{"compound": "Zn2SnSe2S2", "space_group": "C2", "method": "M06-SX", "mixing enthalpy with respect to I-42m Zn2SnSe4 and I-42m Zn2SnS4 [meV atom⁻¹]": 4.764}
{"compound": "ordered GaP0.25As0.5Sb0.25", "space_group": "I-42m", "method": "DFT (PBEsol)", "enthalpy of formation [eV atom⁻¹]": -0.27}
{"compound": "Mn2NiPt9", "space_group": "P-3m1", "system": "+2.4% biaxial strain in the (0001) plane", "method": "AM05", "net spin moment [μ_B/atom]": 0.79}
{"compound": "MgZrCo4", "space_group": "F-43m", "method": "HSE06 hybrid DFT", "atomic volume [Å³/atom]": 14.3}
{"compound": "Zn4Pt2GaSi", "space_group": "P-6m2", "method": "vdW-DF-cx", "D(E) averaged from about 0.2 eV below to about 0.2 eV above EF [states/eV per atom]": 0.167}
{"compound": "MgInGa4S8", "space_group": "F-43m", "system": "-2% uniaxial strain along [111]", "method": "DFT (PBEsol)", "calculated VBM–CBM gap [eV]": 0.00}
{"compound": "CaSiO2S", "space_group": "P4mm", "method": "r2SCAN meta-GGA", "density ρ [g/cm^3]": 3.285, "mean distance to the closest neighbouring atom [Å]": 1.978, "a [Å]": 3.475, "cell length c [Å]": 5.534, "mean bond length between the Si site and its 4 nearest neighbours [Å]": 1.805}
{"compound": "Li2AuAs", "space_group": "P6_3/mmc", "method": "DFT (PBEsol)", "atomic volume [Å³/atom]": 16.5}
{"compound": "ordered Ba0.5Sr0.5F", "space_group": "R-3m", "method": "BLYP", "remark": "without LO-TO splitting", "maximum zone-center phonon frequency (no LO-TO splitting) [cm-1]": 272}
{"compound": "CaGe3S4", "space_group": "Pm", "system": "-2.4% biaxial strain in the (010) plane", "method": "GW (G₀W₀@r²SCAN)", "calculated direct band gap [eV]": 0.909}
{"compound": "InGa2P2Sb", "space_group": "Imm2", "system": "-1.5% uniaxial strain along [010]", "method": "DFT (PBEsol)", "atomic volume [Å³/atom]": 24.2}
{"compound": "PoSe2", "space_group": "C2/m", "method": "HSE06+D3(BJ)", "calculated VBM–CBM gap [eV]": 0.89}
{"compound": "thortveitite (scandium pyrosilicate)", "system": "-2.4% biaxial strain in the (001) plane", "method": "r2SCAN meta-GGA", "atomic volume [Å³/atom]": 11.2, "measured": "unstrained Sc2Si2O7 (C2/m): volume 11.47 Å³/atom (diffraction)"}
{"compound": "BaPtAs2", "space_group": "Cmcm", "method": "HSE06 hybrid DFT", "calculated VBM–CBM gap [eV]": 0.00}
{"compound": "ordered ZnYCuAs1.5P0.5", "space_group": "Cm", "system": "+1% biaxial strain in the (001) plane", "method": "DFT (PBEsol)", "atomic volume [Å³/atom]": 18.6}
{"compound": "TaW2CN2", "space_group": "Cm", "method": "BEEF-vdW", "enthalpy of formation [eV atom⁻¹]": -0.45}